DFT results

Calculations on Mg2CdZnS4 (Amm2) with PBEsol yield a polycrystalline transverse sound velocity of 2.486 km s⁻¹ and a Debye temperature (elastic) of 296.1 K. With r²SCAN+rVV10, we obtain for CaZn3S2Se2 (Amm2) a reciprocal of the direction-averaged inverse hole effective mass of 0.515 mₑ. Calculations on Ti2Te (P63/mmc) with HSE06 yield a calculated E_gap of 0.00 eV. With r²SCAN, we obtain for LaAg5 (P6/mmm) a mean density of states in a window of roughly ±0.2 eV centred on EF of 0.596 states/eV per atom, an intraband plasma frequency ωp (isotropic average) of 4.697 eV, a Drude ħω_p (ab-plane component) of 3.566 eV, a Drude plasma energy ħω_p along the c axis of 6.384 eV, a product of resistivity and electron mean free path, averaged over directions of 14.80 10⁻¹⁶ Ω m² and a product of resistivity and electron mean free path in the ab plane of 23.28 10⁻¹⁶ Ω m². Calculations on Sr2IrPtCN (F222) with optB86b-vdW yield a mean density of states in a window of roughly ±0.4 eV centred on EF of 0.326 states/eV per atom. Experimentally, unstrained NbIr (phase not stated) has a band gap of 0 eV (a metal, no gap). With HSE06, we obtain for L10 NbIr (+1.6% equibiaxial strain in (110)) a calculated E_gap of 0.00 eV. Calculations on Mg2Sc2Au2AgZn (P-4m2) with PET-MAD-S 1.6 (machine-learned potential) yield a shear modulus (VRH average) of 28.16 GPa, a modulus of elasticity (Hill average) of 75.45 GPa, an elastic stiffness constant C11 of 128.6 GPa, an elastic stiffness constant C12 of 36.29 GPa, an elastic stiffness constant C13 of 69.76 GPa and an elastic stiffness constant C33 of 96.71 GPa. With LDA, we obtain for TaPd (P4/nmm) a mean density of states in a window of roughly ±0.2 eV centred on EF of 0.564 states/eV per atom and an average band velocity magnitude at EF of 4.778 10⁵ m/s. Calculations on LiKSSe4 (I-4) with MS-B86bl yield a cell volume per atom of 33.8 A^3/atom. With PBEsol, we obtain for rubidium magnesium chloride (RbMgCl3) (Pm-3m) (+0.5% equibiaxial strain in (110)) an elastic strain energy of 0.184 meV/atom and an average in-plane normal stress (+ tensile, − compressive) of 0.341 GPa. Calculations on stannite Cu2HgSiTe4 (I-42m) with r²SCAN yield a ΔHf of -0.15 eV per atom. Calculations on InS (Pnnm) (-0.5% biaxial strain in the (100) plane) with r²SCAN yield an ε(0) of 13.4. With PET-OMAD-S (machine-learned potential), we obtain for MgZr2Rh (P4mm) a ΔHf of -0.38 eV per atom. Calculations on In3Al2P4As (Imm2) with r²SCAN yield a cell volume per atom of 24.0 A^3/atom. Calculations on calcium indate (CaIn2O4) (Fd-3m) with r²SCAN (remark: without LO-TO splitting) yield a maximum zone-center phonon frequency (no LO-TO splitting) of 598 cm⁻¹. With r²SCAN, we obtain for LaNiGa3 (I4mm) a lowest optical-branch frequency at the BZ center (negative for an imaginary mode) of 84.37 cm⁻¹. Calculations on Sn2GeSi2 (R-3m) (-1.6% equibiaxial strain in (0001)) with r²SCAN+SOC yield a cell volume per atom of 25.6 A^3/atom. Calculations on CdAu2Al (P4/mmm) with LDA yield a ΔHf of -0.30 eV per atom. With PET-OMAD-S (machine-learned potential), we obtain for Sn4CGe3 (Amm2) a lowest optical-branch frequency at the BZ center (negative for an imaginary mode) of 13.92 cm⁻¹. In experiments on ScNbO4 (P2/c), the optical gap is 4.8 eV (from a fit with excitons, not a Tauc plot, at room temperature, by diffuse reflectance, on a powder). Calculations on scandium niobate (ScNbO4) (C2/m) with HSE06 yield a calculated Eg (direct) of 5.314 eV. With rVV10, we obtain for GeO (P21/m) an average distance from the O site to its 3 nearest neighbors of 2.025 angstrom. Calculations on RbTlSb2S4 (C2) with MACE-MPA-0 (machine-learned potential) (remark: doubtful: it relaxed to a cell whose proportions differ from the given one's by over 8%) yield a cell volume per atom of 33.2 A^3/atom. With LDA+U, we obtain for CsNaCrCl6 (P312) (keeping the CsNaMoCl6 lattice) a mean density of states in a window of roughly ±0.2 eV centred on EF of 1.551 states/eV per atom, a spin polarization around the Fermi energy of 63.63 % and a maximum atom-resolved spin moment of 2.611 μB. With PET-OMat-S (machine-learned potential), we obtain for HfSc3Pd2Au6 (I4mm) a shear modulus (VRH average) of 47.53 GPa, a modulus of elasticity (Hill average) of 126.7 GPa, a highest Γ-point phonon frequency of the simulation cell of 229.9 cm⁻¹, a ΔH_mix relative to Sc2PdAu3 (P4mm) and Hf2PdAu3 (P4mm) of 2.280 meV/atom, a Voigt-Reuss-Hill Poisson ratio ν_VRH of 0.333 and a speed of sound (longitudinal, polycrystalline) of 3.831 km s⁻¹.